First-principles data

At the vdW-DF-cx level, a (110) slab of V<sub>2</sub>MnCo (space group P4/mmm, no. 123) (6.1 Å slab) shows a total magnetic moment per atom of 0.04 μ_B/atom.
At the PBEsol level, a thin film exposing the (001) face of CoPt (thickness ≈ 9 Å, indexed as {10-10} in the underlying hexagonal cell, Rh substituted for the outermost Pt) shows a total magnetic moment per atom of 1.34 μ_B/atom.
At the LDA (VWN)+U level, rhombohedral CrCl<sub>3</sub> (space group R-3, no. 148) shows a total magnetic moment per atom of 0.75 μ_B/atom. As measured, it has a saturation moment per atom of 0.75 μB (rhombohedral low-temperature phase, in a saturating field, 2 K, magnetization).
According to PBE, a (0001) slab of Fe<sub>3</sub>Co<sub>2</sub> (space group R-3m, no. 166) (8.2 Å slab) has a total magnetic moment per atom of 2.31 μ_B/atom.
According to PBE, a (001) slab of β-FeB (8.0 Å slab) has a total magnetic moment per atom of 0.90 μ_B/atom.
At the PBE level, the (11-20) surface of MgFeB4 (space group P6/mmm) (4.5 Å film) shows a total magnetic moment per atom of 0.07 μ_B/atom.
According to HSE06, MgCdCu<sub>2</sub>O<sub>4</sub> (space group Pm, no. 6) has a total magnetic moment per atom of 0.25 μ_B/atom.
At the PBEsol level, a (10-10) slab of CrF<sub>3</sub> (space group R-3c, no. 167) (5.7 Å slab) shows a total magnetic moment per atom of 0.75 μ_B/atom.